{"formula": "CsGeBrI2", "sg": "Pmm2", "xc": "r²SCAN", "calculated widest gap in the density of states around EF [eV]": 0.661, "calculated HOMO-LUMO energy gap ΔEHL [eV]": 0.661}
{"formula": "Si", "xc": "GGA-PBE", "calculated band gap [eV]": 0.6, "experiment": "band gap 1.12 eV (diamond cubic, 300 K, absorptance spectroscopy with Tauc analysis)"}
{"formula": "BaSrF2ClI", "sg": "Pm", "xc": "GGA-PBEsol", "Sr–neighbour distance averaged over the 4 closest atoms [Å]": 2.479}
{"formula": "MnCoPd2", "sg": "Pmmm", "case": "(110) surface plane, thickness t = 4.4 Å", "xc": "r²SCAN", "net spin moment [μB/atom]": 1.8}
{"formula": "Ga6TeSe3S2", "sg": "Cm", "case": "2D sheet, 1-layer slab", "xc": "HSE06@PBE", "calculated band gap [eV]": 2.8}
{"formula": "ordered Ga0.25Al0.75N", "sg": "P3m1", "case": "neutral Al-site vacancy (V_Al) (site 2 of 3), 32 atoms/cell", "xc": "LDA", "remark": "doubtful: the moment doesn't fit the electron count, so bands are partly filled on this k-mesh", "net spin magnetization integrated over the cell [μB]": 1.625, "largest atomic spin magnetic moment [μB]": 0.387}
{"formula": "hexagonal Y2O3", "sg": "P-3m1", "xc": "HSE06@PBE", "calculated direct band gap [eV]": 6.075, "experiment": "Y2O3 (Ia-3): band gap 5.6 eV (approximate value)"}
{"formula": "ScZrCu2Si4", "sg": "P4mm", "xc": "PET-MAD-S 1.6 (machine-learned potential)", "mean atomic volume [Å3/atom]": 16}
{"formula": "Pt2Mo-type VNi2", "case": "(001) surface plane, thickness t = 14.8 Å", "xc": "LDA", "near-Fermi-level density of states (DOS, window half-width ≈ 0.2 eV) [states/eV per atom]": 1.044}
{"formula": "AlInSc2O6", "sg": "Cm", "xc": "SCAN", "remark": "doubtful: it includes the strain energy of another functional's geometry", "energy relative to the composition-weighted average of InScO3 and AlScO3 in their C2/m forms [meV per atom]": 80.94}
{"formula": "ordered ZnS0.4Te0.6", "sg": "Cm", "case": "neutral H at an interstitial site (H_i), 30 atoms/cell", "xc": "GGA-PBEsol", "displacement d_max of the most displaced host atom [Å]": 0.543}
{"formula": "antiperovskite Sc3InN", "sg": "Pm-3m", "case": "Pb substituting for In, 25% Pb", "xc": "optB88-vdW", "near-Fermi-level density of states (DOS, window half-width ≈ 0.4 eV) [states/eV per atom]": 0.513}
{"formula": "ordered Ga0.5Al0.5N", "sg": "P3m1", "case": "neutral Ga self-interstitial (Ga_i), 32-atom host supercell, chemical potentials taken from the elemental phases", "xc": "GGA-PBEsol", "formation energy E_f [eV]": 9.1}
{"formula": "CsRbSb2O6", "sg": "Fm-3m", "case": "Tl at the Rb position (Tl_Rb), 1/4 substitution", "xc": "r²SCAN", "remark": "doubtful", "near-Fermi-level density of states (DOS, window half-width ≈ 0.4 eV) [states/eV per atom]": 0.084}
{"formula": "PbBi", "sg": "Fm-3m", "case": "(001) surface plane, thickness t = 16.0 Å", "xc": "RPBE", "work function φ [eV]": 3.9}
{"formula": "In2GaN3", "sg": "Cm", "xc": "r2SCAN+D3(BJ)-ATM", "bulk modulus B [GPa]": 158}
{"formula": "Ga2S2Te", "sg": "I41md", "case": "(100) surface plane, thickness t = 14.5 Å", "xc": "GGA-PBE", "E_vac − E_VBM [eV]": 5.3}
{"formula": "hcp Ag", "case": "neutral C at an interstitial site (C_i), 36 atoms/cell", "xc": "GGA-PBEsol", "near-Fermi-level density of states (DOS, window half-width ≈ 0.4 eV) [states/eV per atom]": 0.280}
{"formula": "ordered W0.5Mo0.5N", "sg": "Pmm2", "xc": "GGA-PBEsol", "near-Fermi-level density of states (DOS, window half-width ≈ 0.4 eV) [states/eV per atom]": 0.531}
{"formula": "ScBiSSeTe", "case": "2D sheet", "xc": "r²SCAN", "electron band mass [m_0]": 0.42}
{"formula": "CoMoGe2", "sg": "P21", "case": "(100) surface plane, thickness t = 14.5 Å", "xc": "GGA-PBEsol", "mean nearest-neighbour distance [Å]": 2.421, "z_max − z_min of the slab's atomic positions [Å]": 13.78, "closest atom–atom distance [Å]": 2.281}
{"formula": "hcp Rh", "sg": "P63/mmc", "case": "(0001) surface, 15.2 Å film", "xc": "GGA-PBEsol", "near-Fermi-level density of states (DOS, window half-width ≈ 0.2 eV) [states/eV per atom]": 1.763}
{"formula": "VSi2", "sg": "P3112", "case": "neutral V vacancy, 27-atom cell, Si-rich", "xc": "PET-OMat-S (machine-learned potential)", "formation energy E_f [eV]": 2.0}
{"formula": "ω-Zr", "sg": "P6/mmm", "xc": "LDA", "remark": "doubtful", "mean Fermi speed [10⁵ m/s]": 2.973}